When MnRuCo2Ge2 (manganese ruthenium cobalt germanide) (space group P-3m1) is calculated with PET-OMat-S (machine-learned potential), the E_f is -0.2 eV per atom. We ran LDA on Ge4N4OS (space group Cm) (remark: doubtful) and found that its E_f is -0.6 eV per atom. We ran LDA on TaTiRu3Co3 intermetallic (space group P4mm) (remark: doubtful: it includes the strain energy of another functional's geometry) and found that its E_f is -0.2 eV per atom. We ran AM05 on HfNbAlC (space group P-3m1) (P-3m1 order with 17% unlike pairs) (remark: doubtful: it includes the strain energy of another functional's geometry) and found that its E_f is -0.6 eV per atom. When Sb3GaPAs3 (space group Pmm2) is calculated with PBEsol, the E_f is 0.0 eV per atom. When Mo2TiVO8 (molybdenum titanium vanadium oxide) (space group Pmmm) is calculated with r2SCAN (remark: doubtful: the cell isn't fully relaxed), the E_f is -2.5 eV per atom. When Ta2PAsS6 (space group Cm) is calculated with PBE (remark: doubtful: it includes the strain energy of another functional's geometry), the E_f is -0.5 eV per atom. We ran BLYP on AgPdNi2Si4 (silver palladium nickel silicide) (space group Pm) and found that its E_f is 0.0 eV per atom. We ran r2SCAN+rVV10 on NbMoO4 (space group Pmn21) (remark: doubtful: it includes the strain energy of another functional's geometry) and found that its E_f is -2.5 eV per atom. We ran rVV10 on SnCd3Se3Te (space group P4mm) and found that its E_f is -0.4 eV per atom. We ran PBEsol on LaScAl2O6 (lanthanum scandium aluminum oxide) (space group Imm2) and found that its E_f is -3.4 eV per atom. When W2MoS4Se2 (space group Cm) is calculated with PBE (remark: doubtful: it includes the strain energy of another functional's geometry), the E_f is -0.8 eV per atom. We ran PET-MAD-S 1.6 (machine-learned potential) on MgCdHgS3 (magnesium cadmium mercury sulfide) (space group P3m1) and found that its E_f is -0.9 eV per atom. We ran PBEsol on WNbCSi (space group R3m) and found that its E_f is -0.2 eV per atom. We ran vdW-DF2 on VCoSi (vanadium cobalt silicide) (space group F-43m) (remark: doubtful: it includes the strain energy of another functional's geometry) and found that its E_f is -0.4 eV per atom. We ran PET-OMAD-S (machine-learned potential) on BeCd3S2Se2 (space group P3m1) and found that its E_f is -0.6 eV per atom. We ran PBE on ScLaBiAlO6 (space group R3) (remark: doubtful: it includes the strain energy of another functional's geometry) and found that its E_f is -2.7 eV per atom. We ran BLYP on Ta2VO6 (tantalum vanadium oxide) (space group P42/mnm) (spins ferromagnetic) (remark: doubtful: it includes the strain energy of another functional's geometry) and found that its E_f is -2.8 eV per atom. We ran PBEsol on YScInN3 (yttrium scandium indium nitride) (space group P-3m1) (P-3m1 order with 0% unlike pairs) and found that its E_f is -1.2 eV per atom. We ran PET-OMat-S (machine-learned potential) on Al3BiAsSb (space group P3m1) and found that its E_f is -0.1 eV per atom. We ran SevenNet-l3i5 (machine-learned potential) on Al3B3N5P (space group P3m1) (remark: doubtful: it includes the strain energy of another functional's geometry) and found that its E_f is -0.7 eV per atom. When CrB-type CaSi is calculated with r2SCAN, the E_f is -0.6 eV per atom. As measured, it has a formation enthalpy of -99.2 kJ/mol (give or take 0.023, at 298 K, from vapour pressures by Knudsen effusion). When Ti2HfCN2 (space group P3m1) is calculated with PET-OMAD-S (machine-learned potential), the E_f is -1.6 eV per atom. We ran MACE-MPA-0 (machine-learned potential) on In5PAs4 (space group I-4) and found that its E_f is -0.2 eV per atom.